DFT results

Compound, Space group, Theory, Volume [Å^3/atom], observed
Ge3Ir2Te3, R-3, DFT (r2SCAN), 22.9, -
Mg3Zn15Ge2F40, P-1, hybrid DFT (HSE06), 12.0, -
Hf4Nb4TlSi8Sb4Te4, Cmmm, r2SCAN+rVV10, 21.3, -
yttrium zirconium boride YZrB4, P6/mmm, DFT (r2SCAN), 11.1, -
TiNbIr2B5, P-3m1, DFT (r2SCAN), 10.2, -
barium lutetium tantalum oxide Ba2LuTaO6, I4/m, DFT (r2SCAN), 14.8, -
Lu-Tc-In compound Lu2Tc3In, P6_3/mmc, DFT (r2SCAN), 18.8, -
Sn2W8Se11S12, P-3, r2SCAN+rVV10, 21.1, -
lithium copper aluminum oxide Li15CuAl16O32, P3m1, hybrid DFT (HSE06), 8.2, -
gold hafnium oxide AuHf15O32, P1, DFT (r2SCAN), 11.6, -
BaPbIn2Ge8N14, P3, DFT (r2SCAN), 12.9, -
Co2B, I4/mcm, DFT (r2SCAN), 8.6, volume 8.85 Å³/atom (diffraction)